| crystal | space group | case | experiment | method | remark | result |
|---|---|---|---|---|---|---|
| Sc2Ru3Cu3C2 | No. 115 | - | - | revPBE | - | formation energy from the elements -0.08 eV/atom |
| NaAlSiO4 | No. 173 | - | NaAlSiO4 (nephelite, P63): density 2.619 g/cm³ (294 K) | r²SCAN | - | ρ 2.436 g/cm^3; mean nearest-neighbor separation 1.748 Å; unit cell dimension a 5.037 Å; cell length c 8.817 Å; average distance from the Na site to its 9 nearest neighbors 2.824 Å |
| TaNbMo2S8 | Pm | - | - | r²SCAN+rVV10 | - | density of states within about 0.4 eV of the Fermi energy 0.462 states/eV per atom |
| ZrMoS4 | No. 187 | - | - | GFN1-xTB (tight binding) | doubtful: it relaxed to a cell whose proportions differ from the given one's by over 8% | Hill shear modulus 20.27 GPa; VRH-averaged elastic modulus E 53.96 GPa; elastic stiffness coefficient c11 128.2 GPa; elastic stiffness coefficient c12 54.92 GPa; elastic stiffness coefficient c13 16.95 GPa |
| MoReS4 | P-6m2 | at 2 GPa | - | rev-vdW-DF2 | - | density of states within about 0.2 eV of the Fermi energy 0.563 states/eV per atom |
| InAlP2 | No. 156 | - | - | GGA-PBE | - | V/N 23.5 Å³ per atom |
| Al2PAs | No. 156 | uniaxial strain ∥ [0001]: +3% | - | HSE06@PBE | - | calculated Eg^dir 2.877 eV |
| fluorite-type cobalt disilicide | No. 225 | 12 GPa | CoSi2 (Fm-3m) at ambient pressure: volume 12.87 Å³/atom (diffraction) | r²SCAN | - | V/N 11.9 Å³ per atom |
| BaSrSnZrO6 | No. 47 | - | - | DFT-LDA | doubtful: it includes the strain energy of another functional's geometry | formation energy from the elements -3.17 eV/atom |
| SnGe | C2/m | +2.25% biaxial strain in the (001) plane | - | PET-OMAD-S (machine-learned potential) | without LO-TO splitting | highest optical phonon frequency at Γ 154 cm⁻¹ |
| Mg2Cd3Hg3S8 | P222 | on the lattice of Mg2Cd3Hg3Se8 | - | HSE06@PBE | - | calculated Eg^dir 1.500 eV |
| MnN2O6 | Pa-3 | -2% uniaxial strain along [111] | - | GGA-PBEsol | - | net magnetization 0.56 μB per atom |